Relaxed structures from a DFT study of La on Ca's site in CaF2 (Fm-3m)

They can include metastable forms and reference structures, such as a clean host or a free molecule. Learned potentials proposed many of the starting structures, and made any amorphous part.

A periodic cell (Ca19F40La, charge -2, net moment 3 μB), relaxed in HSE06:
60
Lattice="-2.7192 5.4383 8.1575 8.1575 5.4383 2.7192 -8.1575 5.4383 -2.7192" pbc="T T T"
F -4.059 4.066 -1.344
F -6.561 6.862 -1.296
Ca -5.428 5.43 0.032
Ca -2.723 8.152 0.007
Ca -2.655 2.654 0.15
F -1.312 4.273 1.312
F -4.057 6.793 1.333
F -4.115 9.48 1.348
F -4.129 4.128 1.351
F 1.38 4.097 1.353
F -6.745 6.787 1.402
F -1.352 6.807 1.371
F 1.351 6.803 1.41
F -1.424 9.338 1.438
F 1.411 9.468 1.424
Ca -0.141 2.658 2.665
Ca -2.705 5.385 2.71
Ca 2.695 5.395 2.713
Ca -5.424 8.165 2.7
Ca -2.657 11.015 2.664
Ca -0.014 8.15 2.77
La 8.015 5.589 2.867
F 3.84 6.737 4.043
F -4.084 6.793 3.992
F -1.336 4.148 4.144
F 1.341 4.06 4.086
F -1.398 6.803 4.083
F 1.274 6.783 4.114
F -9.475 9.489 4.083
F -6.78 9.512 4.094
F -4.074 9.522 4.054
F -1.351 9.511 4.116
F 1.385 9.474 4.131
F -4.13 12.203 4.167
F -1.294 12.2 4.327
F 5.707 7.865 5.179
Ca 0.013 5.43 5.448
Ca -2.724 8.21 5.412
Ca 0.05 10.861 5.439
Ca -2.695 13.591 5.394
Ca 2.8 8.134 5.455
Ca -5.42 10.852 5.467
F -4.137 6.878 6.571
F -1.306 6.853 6.741
F 1.366 6.792 6.812
F -1.315 9.548 6.787
F 1.388 9.508 6.809
F 4.06 9.545 6.83
F -4.057 9.559 6.769
F -6.713 12.221 6.789
F 1.376 12.24 6.81
F -4.028 12.251 6.818
F -1.316 12.245 6.896
Ca 0.007 8.181 8.149
Ca -2.69 10.886 8.154
Ca 2.697 10.886 8.169
Ca 0.02 13.59 8.193
F 1.345 9.492 9.496
F 4.047 9.473 9.471
F 1.319 12.22 9.5

A periodic cell (Ca19F40La, charge +1), relaxed in DD-RSH-CAM:
60
Lattice="-2.7192 5.4383 8.1575 8.1575 5.4383 2.7192 -8.1575 5.4383 -2.7192" pbc="T T T"
F -4.103 4.082 -1.35
F -6.785 6.817 -1.343
F -4.101 6.796 -1.349
La 0.002 0.002 0
Ca -2.759 2.775 0.005
Ca 0.001 5.439 0.001
Ca -2.757 8.104 0.006
Ca -5.412 5.439 0.057
F -4.078 4.088 1.379
F -1.358 4.079 1.372
F 1.372 4.079 1.359
F -6.803 6.805 1.351
F -4.078 6.79 1.379
F -1.358 6.801 1.371
F 1.372 6.801 1.36
F -4.07 9.51 1.354
F -1.376 9.502 1.37
F 1.37 9.5 1.378
Ca -2.708 5.439 2.741
Ca 2.742 5.439 2.71
Ca -5.438 8.158 2.72
Ca -2.775 10.876 2.746
Ca 0.007 2.774 2.759
Ca 0.007 8.104 2.759
F -1.349 4.082 4.105
F 1.379 4.089 4.079
F -4.072 6.806 4.087
F -1.349 6.795 4.105
F 1.379 6.79 4.08
F 4.09 6.806 4.073
F 6.783 6.819 4.09
F -9.499 9.5 4.071
F -6.805 9.51 4.085
F -4.097 9.527 4.078
F -1.368 9.521 4.055
F 1.354 9.51 4.072
F -4.097 12.229 4.079
F -1.369 12.234 4.054
Ca 0.057 5.439 5.415
Ca -2.723 8.212 5.4
Ca 2.721 8.158 5.439
Ca -5.458 10.876 5.449
Ca -0.009 10.878 5.418
Ca -2.723 13.543 5.4
F -4.089 6.816 6.782
F -1.343 6.817 6.787
F 1.351 6.806 6.805
F -4.088 9.516 6.8
F -1.359 9.517 6.787
F 1.361 9.526 6.78
F 4.086 9.51 6.807
F -4.089 12.238 6.799
F -1.359 12.238 6.788
F 1.361 12.229 6.779
Ca 2.695 10.878 8.101
Ca 0.039 8.211 8.154
Ca 0.041 13.542 8.152
F 1.387 9.52 9.508
F 4.07 9.5 9.5
F 1.385 12.234 9.508

A periodic cell (Ca19F40La, net moment 1 μB), relaxed in DD-RSH-CAM with forces of up to 0.15 eV/Å left:
60
Lattice="-2.7192 5.4383 8.1575 8.1575 5.4383 2.7192 -8.1575 5.4383 -2.7192" pbc="T T T"
F -4.05 4.058 -1.323
F -4.05 6.828 -1.323
F -6.819 6.935 -1.214
Ca -2.72 2.745 0.007
Ca -5.417 5.444 -0.003
Ca -2.722 8.141 0.007
F -4.075 4.087 1.366
F -1.357 4.091 1.36
F 1.37 4.107 1.367
F -6.799 6.806 1.402
F -4.075 6.799 1.366
F -1.357 6.795 1.359
F 1.37 6.78 1.366
F -4.064 9.518 1.355
F -1.349 9.483 1.398
F 1.337 9.391 1.503
Ca -2.719 5.443 2.722
Ca 2.731 5.443 2.712
Ca -5.435 8.153 2.715
Ca -2.735 10.881 2.723
Ca -0.007 2.792 2.782
Ca -0.006 8.093 2.783
F -9.542 9.382 3.954
F -1.368 4.097 4.07
F 1.369 4.098 4.094
F -4.08 6.809 4.072
F -1.368 6.789 4.07
F 1.37 6.788 4.094
F 4.093 6.806 4.073
F 6.807 6.842 4.118
F -6.765 9.489 4.061
F -4.084 9.539 4.062
F -1.362 9.528 4.075
F 1.358 9.518 4.121
F -4.085 12.224 4.062
F -1.363 12.234 4.076
Ca -2.738 8.23 5.39
Ca 2.723 8.172 5.435
La -10.742 10.888 5.443
Ca -5.488 10.881 5.445
Ca -2.739 13.533 5.388
Ca 0.03 5.444 5.484
Ca 0.006 10.882 5.455
F -1.383 6.942 6.673
F -4.069 6.841 6.762
F 1.393 6.836 6.781
F -4.08 9.532 6.789
F -1.357 9.545 6.802
F 1.365 9.528 6.816
F 4.077 9.516 6.791
F -4.08 12.232 6.79
F -1.358 12.219 6.802
F 1.365 12.235 6.816
Ca 2.708 10.882 8.141
Ca 0.028 8.155 8.165
Ca -2.704 10.881 8.156
Ca 0.029 13.608 8.165
F 1.38 9.526 9.521
F 4.09 9.484 9.483
F 1.379 12.238 9.521

A periodic cell (Ca19F40La, charge -1, net moment 2 μB), relaxed in DD-RSH-CAM with forces of up to 0.18 eV/Å left:
60
Lattice="-2.7192 5.4383 8.1575 8.1575 5.4383 2.7192 -8.1575 5.4383 -2.7192" pbc="T T T"
F -6.704 6.805 -1.301
Ca -2.695 2.705 0.01
Ca -5.362 5.436 0.043
Ca 0.032 5.457 0.043
Ca -2.674 8.214 -0.016
La -0.117 10.735 0.13
F -4.032 4.069 1.337
F 1.392 4.058 1.397
F -1.314 4.159 1.384
F 1.427 6.739 1.403
F -6.753 6.787 1.408
F -4.042 6.767 1.375
F -1.357 6.793 1.421
F 1.611 9.456 1.424
F -4.17 9.398 1.485
Ca -2.68 10.882 2.646
Ca -2.68 5.432 2.726
Ca 0.079 8.13 2.736
Ca 0.059 2.745 2.775
Ca 2.839 5.397 2.761
Ca -5.416 8.112 2.776
F 5.728 5.106 3.038
F -1.328 4.056 4.104
F 1.371 4.072 4.118
F -4.05 6.772 4.091
F -1.316 6.763 4.113
F 1.398 6.765 4.109
F 4.051 6.835 4.122
F -9.419 9.455 4.062
F -6.753 9.484 4.105
F -4.041 9.5 4.128
F -1.348 9.453 4.139
F 1.419 9.49 4.122
F -4.034 12.21 4.084
F -1.32 12.206 4.111
F 6.815 7.054 4.177
Ca 0.05 5.424 5.449
Ca -2.676 8.154 5.449
Ca 0.021 10.829 5.418
Ca -2.665 13.524 5.417
Ca 2.755 8.144 5.455
Ca -5.376 10.854 5.461
F -4.063 6.848 6.735
F 4.111 9.501 6.706
F -1.286 6.785 6.808
F 1.409 6.771 6.82
F -6.684 9.504 6.796
F -4.007 9.507 6.836
F -1.315 9.496 6.836
F 1.389 9.49 6.804
F -6.742 12.218 6.809
F -4.04 12.186 6.805
F -1.304 12.188 6.804
F 1.386 12.187 6.818
Ca 0.034 8.139 8.17
Ca 2.731 10.847 8.18
Ca 0.046 13.54 8.171
F 4.091 9.408 9.247
F 1.325 9.467 9.478
F 1.38 12.232 9.51

A periodic cell (Ca19F40La, charge -1), relaxed in DD-RSH-CAM:
60
Lattice="-2.7192 5.4383 8.1575 8.1575 5.4383 2.7192 -8.1575 5.4383 -2.7192" pbc="T T T"
F -6.744 6.789 -1.319
F -4.043 6.77 -1.342
Ca -2.692 2.678 0.018
Ca -5.351 5.429 0.042
Ca 0.031 5.439 0.048
Ca -2.673 8.235 0.044
La -0.13 10.757 0.105
F -4.029 4.068 1.349
F -1.319 4.087 1.395
F 1.402 4.061 1.418
F -1.343 6.69 1.409
F -6.748 6.785 1.395
F -4.043 6.773 1.388
F 1.427 6.761 1.392
F 1.599 9.507 1.375
F -4.182 9.416 1.463
Ca -2.682 10.827 2.619
Ca -2.687 5.417 2.734
Ca 2.855 5.414 2.749
Ca 0.03 8.124 2.732
Ca 0.064 2.752 2.784
Ca -5.414 8.108 2.778
F 5.643 5.24 2.896
F -1.326 4.051 4.115
F 1.372 4.069 4.129
F -4.055 6.759 4.099
F -1.326 6.754 4.113
F 1.408 6.753 4.117
F 4.057 6.855 4.135
F -9.461 9.476 4.079
F -6.766 9.488 4.11
F -4.047 9.49 4.119
F 1.422 9.493 4.101
F -4.039 12.196 4.089
F -1.311 12.202 4.089
F 6.882 6.991 4.163
F -1.326 9.47 4.213
Ca 0.057 5.428 5.449
Ca -2.671 8.165 5.445
Ca 0.031 10.837 5.433
Ca -2.668 13.504 5.397
Ca 2.748 8.143 5.458
Ca -5.377 10.857 5.474
F -4.031 6.864 6.728
F 4.106 9.483 6.735
F -1.265 6.804 6.789
F 1.415 6.771 6.828
F -6.683 9.495 6.812
F -4.01 9.511 6.837
F 1.391 9.492 6.801
F -4.04 12.205 6.809
F -1.308 12.205 6.799
F 1.389 12.19 6.818
F -1.312 9.507 6.871
Ca 0.037 8.137 8.172
Ca 2.729 10.847 8.205
Ca 0.051 13.553 8.168
F 4.16 9.429 9.288
F 1.332 9.452 9.459
F 1.369 12.253 9.491

A periodic cell (Ca19F40La, charge -2, net moment 1 μB), relaxed in DD-RSH-CAM with forces of up to 0.17 eV/Å left:
60
Lattice="-2.7192 5.4383 8.1575 8.1575 5.4383 2.7192 -8.1575 5.4383 -2.7192" pbc="T T T"
F -6.705 6.819 -1.306
Ca -2.693 2.671 0.01
Ca -5.364 5.441 0.039
Ca 0.037 5.449 0.054
Ca -2.621 8.255 0.069
La -0.148 10.718 0.141
F -4.024 4.077 1.33
F -1.317 4.086 1.383
F 1.387 4.061 1.433
F -1.341 6.642 1.402
F 1.439 6.742 1.403
F -6.735 6.795 1.418
F -4.047 6.777 1.384
F 1.663 9.492 1.395
F -4.231 9.446 1.45
Ca -2.63 10.805 2.604
Ca -2.684 5.419 2.726
Ca 0.001 8.173 2.688
Ca 0.049 2.72 2.777
Ca 2.841 5.42 2.753
Ca -5.396 8.121 2.778
F 5.624 5.246 2.877
F -9.413 9.468 4.034
F -1.343 4.051 4.097
F 1.339 4.057 4.133
F -1.332 6.749 4.11
F -4.064 6.752 4.095
F 1.397 6.754 4.119
F 4.042 6.859 4.123
F -6.751 9.491 4.107
F -4.043 9.487 4.13
F 1.446 9.491 4.125
F -4.036 12.204 4.089
F -1.312 12.219 4.126
F 6.81 7.028 4.181
F -1.316 9.467 4.292
Ca 0.047 5.435 5.438
Ca 0.042 10.832 5.424
Ca -2.672 13.511 5.428
Ca -2.665 8.148 5.454
Ca 2.752 8.135 5.453
Ca -5.366 10.858 5.468
F -4.06 6.878 6.709
F 4.105 9.489 6.701
F -1.25 6.812 6.784
F 1.42 6.771 6.826
F -6.652 9.498 6.797
F -3.992 9.508 6.835
F 1.396 9.493 6.808
F -6.745 12.202 6.81
F -4.035 12.175 6.794
F -1.288 12.182 6.797
F 1.393 12.197 6.818
F -1.303 9.504 6.909
Ca 0.037 8.13 8.183
Ca 2.723 10.852 8.22
Ca 0.022 13.554 8.161
F 4.089 9.408 9.232
F 1.306 9.461 9.463
F 1.355 12.259 9.482

A periodic cell (Ca19F40La, charge -3, net moment 2 μB), relaxed in DD-RSH-CAM:
60
Lattice="-2.7192 5.4383 8.1575 8.1575 5.4383 2.7192 -8.1575 5.4383 -2.7192" pbc="T T T"
F -6.487 6.844 -1.326
Ca -5.455 5.43 0.021
Ca 0.022 5.42 0.006
Ca -2.71 8.159 0.003
Ca -2.644 2.637 0.206
F -4.156 4.161 1.333
F -1.343 4.266 1.329
F -4.056 6.799 1.308
F 1.393 4.116 1.37
F -6.723 6.794 1.429
F -1.354 6.772 1.369
F 1.34 6.786 1.417
F -1.407 9.27 1.427
F 1.439 9.422 1.409
F -4.123 9.47 1.355
Ca -0.196 2.647 2.645
Ca -2.63 11.069 2.644
Ca -2.72 5.371 2.713
Ca 2.717 5.4 2.723
Ca -5.411 8.169 2.7
La 8.028 5.571 2.848
Ca -0.013 8.161 2.768
F -4.08 6.802 3.95
F -9.405 9.396 3.997
F 1.367 4.081 4.103
F -1.318 4.198 4.131
F -1.4 6.822 4.065
F 1.269 6.786 4.109
F 3.819 6.759 4.065
F -6.756 9.514 4.095
F -4.079 9.504 4.075
F -1.356 9.505 4.138
F 1.391 9.46 4.153
F -4.162 12.186 4.203
F -1.299 12.228 4.348
Ca -2.708 13.61 5.335
Ca 0.032 5.427 5.439
F 5.5 8.042 5.389
Ca -2.719 8.205 5.426
Ca 0.046 10.866 5.419
Ca 2.844 8.155 5.474
Ca -5.42 10.843 5.478
F -4.124 6.865 6.497
F -1.266 6.831 6.699
F 1.375 6.8 6.808
F -6.791 9.519 6.794
F -1.302 9.542 6.78
F 1.375 9.517 6.814
F -4.06 9.572 6.766
F -6.669 12.228 6.783
F -4 12.243 6.827
F 1.384 12.237 6.815
F 4.009 9.603 6.856
F -1.298 12.186 6.917
Ca -0.011 8.175 8.138
Ca 2.683 10.891 8.206
Ca 0.016 13.58 8.176
F 4.054 9.43 9.435
F 1.327 9.478 9.485
F 1.285 12.226 9.488

A periodic cell (Ca19F40La, charge -2, net moment 3 μB), relaxed in DD-RSH-CAM:
60
Lattice="-2.7192 5.4383 8.1575 8.1575 5.4383 2.7192 -8.1575 5.4383 -2.7192" pbc="T T T"
F -4.057 4.071 -1.344
F -6.532 6.857 -1.301
Ca -5.429 5.433 0.033
Ca -2.721 8.15 0.007
Ca -2.672 2.672 0.149
F -1.32 4.275 1.316
F -4.06 6.793 1.326
F -4.126 9.478 1.348
F -4.129 4.127 1.353
F 1.381 4.103 1.36
F -6.744 6.786 1.412
F -1.352 6.798 1.369
F 1.349 6.8 1.413
F -1.428 9.314 1.441
F 1.424 9.456 1.428
Ca -0.142 2.679 2.683
Ca -2.708 5.394 2.708
Ca 2.697 5.4 2.714
Ca -5.425 8.163 2.702
Ca -2.673 11.012 2.68
Ca -0.016 8.149 2.768
La 8.023 5.581 2.861
F -4.086 6.794 3.977
F 1.337 4.065 4.092
F -1.342 4.151 4.139
F 3.829 6.744 4.051
F -1.4 6.805 4.079
F 1.267 6.783 4.113
F -9.462 9.478 4.068
F -6.776 9.515 4.096
F -4.074 9.523 4.058
F -1.352 9.51 4.125
F 1.382 9.478 4.133
F -4.129 12.208 4.163
F -1.298 12.209 4.338
F 5.725 7.843 5.161
Ca 0.012 5.434 5.447
Ca -2.722 8.207 5.415
Ca 0.043 10.863 5.445
Ca -2.7 13.592 5.399
Ca 2.789 8.14 5.457
Ca -5.418 10.857 5.466
F -4.134 6.872 6.543
F -1.291 6.855 6.733
F 1.371 6.793 6.812
F -1.315 9.546 6.793
F 1.386 9.511 6.811
F 4.061 9.543 6.822
F -4.056 9.565 6.765
F -6.695 12.223 6.788
F -4.022 12.247 6.817
F 1.375 12.24 6.812
F -1.315 12.238 6.905
Ca 0.01 8.183 8.152
Ca -2.692 10.884 8.159
Ca 2.696 10.886 8.165
Ca 0.02 13.586 8.192
F 1.343 9.494 9.497
F 4.04 9.464 9.459
F 1.314 12.222 9.498
